DFT results

We ran HSE12 on orthorhombic Ru2Sn3Pb in Fmm2, #42 and found that its volume is 19.6 Å³/atom.
When tetragonal NbZrInAl in P4mm, #99 is calculated with r2SCAN, the volume is 19.2 Å³/atom.
We ran r2SCAN on orthorhombic TiPd3 in Pmmn, #59 (under biaxial strain of +3% in the (001) plane) and found that its volume is 15.3 Å³/atom. When unstrained TiPd3 (Pm-3m) is measured, the volume is 13.94 Å³/atom (diffraction).
We ran PET-OMat-S (machine-learned potential) on tetragonal Zr2RhNiCu2In2 in P-4m2, #115 and found that its volume is 16.6 Å³/atom.
When monoclinic C6H6INO in P21, #4 (under 1 GPa pressure) is calculated with PET-OMAD-S+D3(BJ) (machine-learned potential), the volume is 9.8 Å³/atom.
When CsCl-type yttrium phosphide is calculated with PET-OMat-S (machine-learned potential), the volume is 21.0 Å³/atom. In experiments on YP (Fm-3m), the volume is 22.57 Å³/atom (diffraction).
When triclinic C10H6F6N2O2 in P-1, #2 (under 4 GPa pressure) is calculated with rVV10, the volume is 8.5 Å³/atom. In experiments on C10H6F6N2O2 (P-1) at ambient pressure, the volume is 10.64 Å³/atom (294 K, diffraction).
We ran MACE-MPA-0 (machine-learned potential) on rhombohedral MgSc2ZrO6 in R3, #146 and found that its volume is 12.1 Å³/atom.
We ran PET-MAD-S 1.6 (machine-learned potential) on monoclinic La5YSb6 in C2/m, #12 and found that its volume is 34.2 Å³/atom.
When monoclinic Sc5HfN6 in C2/m, #12 (ε_[100] = -1.5%, uniaxial) is calculated with PBEsol, the volume is 11.1 Å³/atom.
When monoclinic C2H6Hg in P21/c, #14 is calculated with r²SCAN+D3(BJ), the volume is 10.5 Å³/atom.
When triclinic C22H24S2 in P-1, #2 (under 3 GPa pressure) is calculated with r²SCAN+rVV10, the volume is 7.8 Å³/atom. Experiment gives C22H24S2 (P-1) at ambient pressure a volume of 9.79 Å³/atom (300 K, diffraction).
When γ-MnS in P63mc (at 3 GPa) is calculated with PBEsol (remark: not the ground state), the volume is 19.9 Å³/atom. When MnS (F-43m) at ambient pressure is measured, the volume is 21.95 Å³/atom (diffraction).
We ran LDA on tetragonal La4In2O in I4/mmm, #139 and found that its volume is 27.8 Å³/atom.
We ran PET-MAD-S 1.6 (machine-learned potential) on hexagonal Pd2Au3AgIn3 in P-62m, #189 and found that its volume is 18.4 Å³/atom.
We ran PET-OMat-S (machine-learned potential) on orthorhombic Ga5InN6 in Pmm2, #25 and found that its volume is 12.4 Å³/atom.
We ran HSE06 on cubic LuRuZn4 in F-43m, #216 and found that its volume is 15.3 Å³/atom.
We ran PET-OMat-S (machine-learned potential) on trigonal BaMoSbO6 in P312, #149 and found that its volume is 16.3 Å³/atom.
When monoclinic germanium tetrachloride in C2/c, #15 is calculated with PET-MAD-S 1.6+D3(BJ) (machine-learned potential), the volume is 29.3 Å³/atom. Experimentally, GeCl4 (P21/c) has a volume of 29.76 Å³/atom (193 K, diffraction).
When rhombohedral cesium hexafluorobromate in R-3m, #166 is calculated with r2SCAN (remark: doubtful: two programs disagree under PBEsol), the volume is 18.4 Å³/atom. Experiment gives CsBrF6 (R-3) a volume of 17.48 Å³/atom (diffraction).
We ran r2SCAN on rhombohedral AgCuCl6 in R-3, #148 and found that its volume is 22.3 Å³/atom.
When monoclinic Pb7S5Se2 in C2/m, #12 is calculated with r²SCAN+rVV10, the volume is 27.0 Å³/atom.
When rhombohedral LuAuO2 in R-3m, #166 is calculated with TM, the volume is 15.7 Å³/atom.
We ran EAM (force field) on trigonal PtCu5Al4 in P3m1, #156 and found that its volume is 14.0 Å³/atom.